| crystal | symmetry | experiment | theory | formation enthalpy [eV/atom] |
|---|---|---|---|---|
| Na5Cd4Pb11 | P4/mmm | - | DFT-r2SCAN | -0.1 |
| CsRbSr2F6 | R3 | - | DFT-PBE | -3.4 |
| rock-salt RbCl | Fm-3m | formation enthalpy -430.5 kJ/mol (298 K, thermochemical table) | r2SCAN+rVV10 | -2.3 |
| AlGaPt | Cmm2 | - | DFT-r2SCAN | -0.8 |
| MgLiKSi | F-43m | - | DFT-r2SCAN | 0.1 |
| Fe₅U₃Ge₂ | P4/mmm | - | DFT-r2SCAN | 0.0 |
| NpNa₃O₄ | Fmmm | - | DFT-r2SCAN | -2.5 |
| MgLiFrI₄ | Ama2 | - | DFT-r2SCAN | -1.4 |
| Dy2CoRuO6 | P21/c | - | DFT-r2SCAN | -2.6 |
| B3 BeTe | - | - | DFT-HSE06 | -0.5 |
| Zr5Ge3 | P63/mcm | - | DFT-r2SCAN | -0.9 |
| Cu₂MgY₂ | P4/mbm | - | DFT-r2SCAN | -0.2 |
| GaCo₂AgSe₄ | Pmn2₁ | - | r2SCAN+rVV10 | -0.4 |
| Ba4Cu3ScO8 | I4/mmm | - | r2SCANh | -2.3 |
| α-MgSO₄ | - | formation enthalpy -1284.9 kJ/mol (298 K) | r2SCAN+rVV10 | -2.2 |
| RhLi₂F₆ | P4₂/mnm | - | DFT-r2SCAN | -2.4 |
| Co₄MgY | F-43m | - | DFT-r2SCAN | -0.1 |
| Ni₈O₉ | Immm | - | r2SCAN+U | -1.1 |
| YbRbCs₂Cl₅ | P4/mmm | - | r2SCAN+rVV10 | -2.4 |
| Cu₂RbF₇ | P2/c | - | DFT-r2SCAN | -2.0 |
| BiSnRb | P6₃mc | - | DFT-HSE06 | -0.3 |
| alpha-Rh₂As | - | - | DFT-PBE | -0.5 |
| SnNb₂Ti | Ama2 | - | DFT-PBE | -0.2 |
| HfCl2 | Pnma | - | DFT-PBE | -1.5 |